Calculated properties

Calculations on a sheet of TaVS2Se2 (on the lattice of TaNbS2Se2) with WC yield a magnetization M of 0.2 μB/atom.
With DFT (r2SCAN), we obtain for TiCo (#221) (at 8 GPa) (remark: doubtful) a magnetization M of 0.4 μB/atom.
Calculations on Pb2TiMnO6 (P4/mmm) (-1% biaxial strain in the (001) plane) with DFT (PBE) yield a magnetization M of 0.3 μB/atom.
With PBE+D3(BJ), we obtain for Fe4AsPCl2 (#99) ((001)-plane biaxial strain: +1%) a magnetization M of 1.1 μB/atom.
With DFT (PBEsol), we obtain for CrMoCN (#156) (+2% biaxial strain in (0001), no Poisson relaxation) a magnetization M of 0.2 μB/atom.
With DFT (PBEsol), we obtain for a 2D slab of HfVSe2Te2 a magnetization M of 0.2 μB/atom.
Calculations on cubic SrRuO3 (#221) (at 12 GPa) with PW91 (remark: not the ground state) yield a magnetization M of 0.3 μB/atom. Measurements on SrRuO3 (orthorhombic perovskite, Pnma) at ambient pressure find a saturation moment per atom of 0.32 μB (single crystal, magnetization).
With AM05, we obtain for Cr2S3 (#148) (lattice fixed to that of Cr2Se3) a magnetization M of 0.0 μB/atom.
With DFT (PBEsol), we obtain for TaCrN2 (#156) a magnetization M of 0.3 μB/atom.
Calculations on MoReS4 (P-6m2) (at 3 GPa) with r2SCAN+rVV10 yield a magnetization M of 0.1 μB/atom.
Calculations on Ni4Cu3Sn7 (#156) with DFT (PBEsol) yield a magnetization M of 0.0 μB/atom.
With DFT (PBEsol), we obtain for CaZnMnO4 (#107) a magnetization M of 0.0 μB/atom.